Calculated properties

We ran DFT (LDA) on CsPdC2N2Br [I4/mmm] (at 8 GPa) and found that its computed bandgap is 0.0 eV.
When MgSnF6 [P4/mmm] (ordered P4/mmm structure with 67% unlike-atom pairs) is calculated with MS2 (remark: doubtful: it includes the strain energy of another functional's geometry), the relative energy E_rel (reference: Fm-3m ordering) is 78.91 meV/atom.
We ran LDA+U on Ba4CuAuAs2 [P4/mmm] (remark: doubtful: the gap is so narrow that the bands may be inverted) and found that its electron effective mass m* is 0.11 mₑ.
When Ir8Ni [I4/mmm] (under biaxial strain of +2% in the (110) plane) is calculated with DFT (r2SCAN) (remark: doubtful: two programs disagree under PBEsol), the k at 589 nm is 5.703 and the k at 193 nm is 1.966.
When NbAlF3 [Pm-3m] is calculated with PET-MAD-S 1.6 (machine-learned potential), the average volume per atom is 16 Å³ per atom.
When NaPbCoH6 [F-43m] is calculated with DFT (PBEsol) (remark: without LO-TO splitting), the top zone-centre optical mode is 1810 cm-1.
When Nb2Co3Mo [R-3m] is calculated with DFT (LDA), the DOS near E_F (about ±0.2 eV) is 1.201 states/eV per atom.
When α-quartz GeO2 (+0.75% uniaxial deformation along [1-100]) is calculated with hybrid DFT (HSE06), the electron effective mass m* is 0.42 mₑ.
When Cr2Ni2AgAu3 [Fmmm] (lattice parameters set to Cr2Pd2AgAu3 values) is calculated with MACE-MPA-0 (machine-learned potential), the G_H is 36.74 GPa, the Young's modulus E in the Hill approximation is 96.48 GPa, the VRH Poisson's ratio is 0.313, the v_L (polycrystal) is 3.434 km s⁻¹, the v_t (polycrystal) is 1.792 km s⁻¹ and the θ_D from the mean sound velocity is 233.5 K.
When Zr2Ti2Au [Cmmm] is calculated with DFT (r2SCAN), the DOS near E_F (about ±0.2 eV) is 1.067 states/eV per atom, the G_H is 44.21 GPa, the Young's modulus E in the Hill approximation is 117.2 GPa, the VRH Poisson's ratio is 0.325, the v_L (polycrystal) is 4.597 km s⁻¹ and the v_t (polycrystal) is 2.340 km s⁻¹.
When Mn13Fe3 [Amm2] is calculated with MEAM (force field), the average volume per atom is 12 Å³ per atom.
When Zr2PtIr3Si4 [P-4m2] is calculated with hybrid DFT (HSE06), the heat of formation is -1.1 eV/atom.
When VMo2 [P-3m1] is calculated with hybrid DFT (HSE06), the DOS near E_F (about ±0.2 eV) is 0.450 states/eV per atom and the average Fermi velocity is 7.401 10⁵ m/s.
We ran r2SCAN+D4 on CO2 [Pbcn] and found that its average volume per atom is 14 Å³ per atom. As measured, CO2 (Pa-3) has a volume of 14.82 Å³/atom (150 K, diffraction).
We ran DFT (r2SCAN) on NaCaIrH6 [P42/mmc] and found that its heat of formation is -0.6 eV/atom.
When Zn4SiGeO8 [C2/m] is calculated with rigid-ion Morse (force field), the bulk elastic modulus is 185 GPa.